DFT results

PBEsol predicts that the (001) surface of CoNiAs2 [Pnnm] (7.2 Å film) has a work function of 5.0 eV.

optB88-vdW predicts that an isolated sheet of In2GaSe4 [P3m1] (2 ML) (remark: doubtful) has a work function of 4.5 eV.

PBE predicts that the (110) surface of TiNbGe4 [F222] (6.6 Å film) has a work function of 4.3 eV.

WC gives a sheet of Ta2Sn2Se7S (remark: doubtful) a work function of 5.2 eV.

r2SCAN+SOC gives a PbSi7(11-20) slab [R3m] (film 9.9 angstroms in thickness) a work function of 4.6 eV.

WC gives a NbW(010) slab [Cmme] (film 9.1 angstroms in thickness) a work function of 4.7 eV.

PBEsol predicts that a Nb2SnS(010) slab [Imm2] (film 7.1 angstroms in thickness) has a work function of 4.3 eV.

RPBE+SOC gives the (010) surface of TiPtSi2 [Pmn21] (11.2 Å film) a work function of 3.8 eV.

vdW-DF-C09 predicts that a Ni2MnGa(100) slab [I4/mmm] (film 5.6 angstroms in thickness) has a work function of 4.3 eV.

LDA predicts that a Cr3Te(110) slab [Fm-3m] (film 4.2 angstroms in thickness) has a work function of 4.4 eV.

PBEsol predicts that a TiNbSi4(100) slab [Pmma] (film 5.4 angstroms in thickness) has a work function of 4.6 eV.

r2SCAN+rVV10 predicts that a C14 Laves phase HfCr2(10-10) slab (film 4.3 angstroms in thickness) has a work function of 3.6 eV.

PBE predicts that a MgScGe2(010) slab [Amm2] (film 4.0 angstroms in thickness) has a work function of 3.8 eV.

Measurements on the (001) surface of Cu (Fm-3m) find a work function of 4.6 eV (single crystal, (001) face). r2SCAN+rVV10 gives a fcc copper(001) slab (film 19.6 angstroms in thickness) a work function of 4.6 eV.

PBEsol predicts that a (111)-oriented film of cobalt disilicide (CoSi2) (~9 Å thick, outermost Si replaced by Ti) has a work function of 2.9 eV.

PBE+D3(BJ) gives a Si2CGe(100) slab [P-4m2] (film 15.6 angstroms in thickness) a work function of 4.2 eV.

r2SCAN gives the (100) surface of HfTiSi2 [Pmn21] (7.4 Å film) a work function of 3.8 eV.

PBEsol predicts that the (010) surface of Zr4CN3 [C2/m] (4.9 Å film) has a work function of 3.1 eV.

LDA gives a CaBe2Ge2(100) slab [P4/nmm] (film 3.9 angstroms in thickness) a work function of 4.0 eV.

revPBE gives a RhIrO4(100) slab [Cmmm] (film 6.4 angstroms in thickness) a work function of 6.1 eV.

Experimentally, the (111) surface of Fe (Im-3m) has a work function of 4.81 eV (bcc, single crystal, (111) face, photoemission). PBE+rVV10L gives a bcc iron(111) slab [Im-3m] (film 4.0 angstroms in thickness) a work function of 4.0 eV.

PBE gives a (10-10)-oriented film of hafnium monosilicide (HfSi) (~13 Å thick) a work function of 4.5 eV.

In the lab, C (graphene, P63/mmc) shows a work function of 4.5 eV (monolayer, UPS). rev-vdW-DF2 gives an isolated sheet of graphite (carbon) [P6_3/mmc] (2 ML) a work function of 4.5 eV.

PBE predicts that a (0001)-oriented film of Fe3Sn (~8 Å thick, outermost Sn replaced by Ga) has a work function of 4.6 eV.